First-principles data

Within r2SCAN, ZnIn2SnP4 (I-42m) is found to have a formation energy of -0.32 eV per atom.
Within r2SCAN+rVV10, ZrAuGa2 (P4/mmm) is found to have a formation energy of -0.57 eV per atom.
TbFe6Sn6 (Cmcm) was studied in r2SCAN, where its shear modulus equals 66 GPa and its Young's modulus equals 163 GPa.
monoclinic Nb6C5 was studied in r2SCAN, where its density equals 7.63 g/cm³, its energy above competing phases equals -65 meV/atom, its cohesive energy equals 7.67 eV/atom and its states at Fermi level equals 0.36 per eV per atom.
BiTiO3Cl (Pnma) was studied in HSE06, where its volume equals 17.6 Å³ per atom.
Within r2SCAN, Cr3CN (Cmcm) is found to have a formation energy of -0.22 eV per atom.
PrRhBr (P-3m1) was studied in r2SCAN+D4 (remark: 4f moments left out), where its magnetic moment equals 0.00 μB per atom.
NaZr3N4 (0001) (R-3m) was studied in r2SCAN (remark: on (0001), with the saddle 0.41 eV below the gas), where its barrier to splitting gaseous NH3 in r2SCAN equals 0.00 eV.
V7Ge (Pm-3) was studied in r2SCAN, where its formation energy equals -0.20 eV per atom.
W5Ge3 (100) (I4/mcm) was studied in r2SCAN, where its surface energy equals 1.49 J/m².
Within r2SCAN, Mn6Fe7 (R3m) is found to have a magnetic moment of 0.00 μB per atom.
Within PBEsol, La24Al7MoO48 (Cm) is found to have a formation energy of -3.33 eV per atom.
SrSiN2 (P2_1/c) was studied in DD-r2SCANH with spin-orbit coupling, where its computed band gap equals 4.94 eV. Experiment gives SrSiN2 (P21/c) an optical gap of 4.2 eV (roughly, at an unstated temperature).
TaCuGe24Si32P6 (P1) was studied in r2SCAN, where its computed band gap equals 0.10 eV.
γ-Mo4O11 (Pnma) was studied in HSE06, where its computed band gap equals 0.00 eV.
Mn3ReO6 (Pc) was studied in r2SCAN (remark: the magnetic order is undecided), where its largest atomic moment equals 3.96 μB, its magnetisation equals 0.43 T, its size of the spin polarisation at Fermi level equals 100 % and its lead of parallel spins over the best other order equals -60 meV per magnetic atom. In the lab, Mn3ReO6 (P21/c) shows an ordered moment of 4.5 μB (for Mn, 10 K, powder neutron diffraction).
Within HSE06+D3, ordered Ga0.5Al0.5Sb (I-42d) is found to have a magnetic moment of 0.00 μB per atom.
Within r2SCAN, Hf4Fe4Ge7 (I4/mmm) is found to have a density of 10.43 g/cm³, an energy above competing phases of 10 meV/atom, a cohesive energy of 5.19 eV/atom and a states at Fermi level of 0.43 per eV per atom.
Within r2SCAN, against HSE06's band edges, a zinc interstitial defect in ordered In0.75Al0.25P (P-43m) is found to have a defect's donor level, below the conduction-band bottom of 0.15 eV and a defect's deepest level, from the nearer band edge of 0.56 eV.
Y2AlTe (Cmcm) was studied in r2SCAN, harmonic, where its lowest optical phonon at Γ (negative if imaginary) by r2SCAN equals 56 cm⁻¹, its highest phonon at Γ without the LO shift by r2SCAN equals 305 cm⁻¹, its lowest phonon among the waves that double the cell (negative if imaginary) by r2SCAN equals 33 cm⁻¹, its most imaginary phonon (negative, or 0 if there is none) by r2SCAN equals 0 cm⁻¹, its top of the phonon spectrum by r2SCAN equals 306 cm⁻¹ and its mean phonon frequency by r2SCAN equals 149 cm⁻¹.
A carbon interstitial defect in orthorhombic antiperovskite Ca3SiO (Pnma) was studied in the study of a defect in HSE06 (with r2SCAN's lattice and size correction), where its defect's donor level by HSE06, below the conduction-band bottom equals 0.54 eV, its defect's acceptor level by HSE06, above the valence-band top equals 0.34 eV and its defect's deepest level by HSE06, from the nearer band edge equals 0.27 eV.
TlBi4Cu3W8O32 (P-1) was studied in HSE06, where its computed band gap with spin-orbit coupling equals 1.82 eV, its density equals 8.01 g/cm³ and its energy above competing phases equals 49 meV/atom.
LiSbBr4 (P2/m) was studied in HSE06, where its computed band gap equals 2.42 eV.
Mn5Ni8Sn3 (R-3m) was studied in r2SCAN, where its shear modulus equals 40 GPa and its Young's modulus equals 109 GPa.